Calculated properties

## cobalt digermanide (CoGe2) (P4_2/mnm), +3% biaxial (001) strain at constant perpendicular cell length
GGA-PBEsol results
calculated bandgap energy: 0.00 eV
expt.: unstrained CoGe2 (phase not stated): band gap 0 eV (metallic, no gap)

## Sc2Se (P-3m1)
rev-vdW-DF2 results
calculated bandgap energy: 0.00 eV

## Ge2Sn3S6Se4 (P3m1), constrained to the Ti2Sn3S6Se4 lattice
HSE06+D3(BJ) results
calculated bandgap energy: 0.86 eV

## HfZrIr2Co2In2 (P-4m2), (001) in-plane biaxial strain of -2.4%
v2-sregTM results
calculated bandgap energy: 0.00 eV

## barium bismuth indium oxide BaBi2In2O7 (R32)
ωB97X results
calculated bandgap energy: 8.80 eV

## scandium nickel tin germanide Sc4Ni6SnGe3 (Pm)
GGA-PBEsol results
calculated bandgap energy: 0.00 eV

## BaPdC2O6 (R-3m)
PBEsol+DMFT results
calculated bandgap energy: 2.16 eV

## palmierite-type Ba3Nb2O8 (R-3m)
r²SCAN results
calculated bandgap energy: 5.26 eV

## hexagonal WC (P-6m2), -1.2% uniaxial strain along [1-100]
MN15-L results
calculated bandgap energy: 0.00 eV
expt.: unstrained WC (P-6m2): band gap 0 eV (a metal, no gap)

## thallium mercury tin sulfide Tl2HgSnS4 (C2)
M08-HX results
calculated bandgap energy: 4.23 eV

## Ti-Mo-Co compound TiMoCo6 (I4/mmm)
r²SCAN results
calculated bandgap energy: 0.00 eV

## cadmium cobalt platinum nitride Cd2CoPtN (P4/mmm)
HSE results
calculated bandgap energy: 0.00 eV

## trimagnesium dinitride (Mg3N2) (P6_3/mmc)
HSE results
calculated bandgap energy: 2.48 eV
expt.: Mg3N2 (Ia-3): band gap 2.8 eV

## indium telluride In3Te4 (C2/m)
r²SCAN results
calculated bandgap energy: 0.00 eV

## Zr-Nb-Ir compound Zr3Nb3Ir2 (Pmm2)
r2SCAN-L results
calculated bandgap energy: 0.00 eV

## zirconium antimonide Zr5Sb4 (P6_3/mcm), -3% biaxial (11-20) strain at constant perpendicular cell length
r²SCAN results
calculated bandgap energy: 0.00 eV

## Ni3In (P63/mmc), -1.6% uniaxial strain along [0001]
HSE results
calculated bandgap energy: 0.00 eV
expt.: unstrained Ni3In (P63/mmc): band gap 0 eV (a metal, no gap)

## Ag2CdSnSTe3 (P1)
GGA-PBEsol results
remark: doubtful: the gap is so narrow that the bands may be crossed or inverted
calculated bandgap energy: 0.04 eV

## CsNa2NbO4 (I-42m)
r²SCAN results
calculated bandgap energy: 4.53 eV

## YHCl2 (P63/mmc), -0.5% uniaxial strain along [1-100]
HSE06+D3(BJ) results
calculated bandgap energy: 5.35 eV

## ethenetetracarbonitrile (C6N4) (P2_1/c), (010) in-plane biaxial strain of +1.6%
DD-RSH-CAM results
calculated bandgap energy: 4.59 eV

## C2N2S2Se (Pnma), under 0.5 GPa
HSE06+D3(BJ) results
calculated bandgap energy: 3.24 eV

## LaIr2GeSi (I4mm)
AM05 results
calculated bandgap energy: 0.00 eV

## hafnium zirconium tantalum sulfide HfZrTaS6 (R3)
HSE06+D3(BJ) results
calculated bandgap energy: 0.00 eV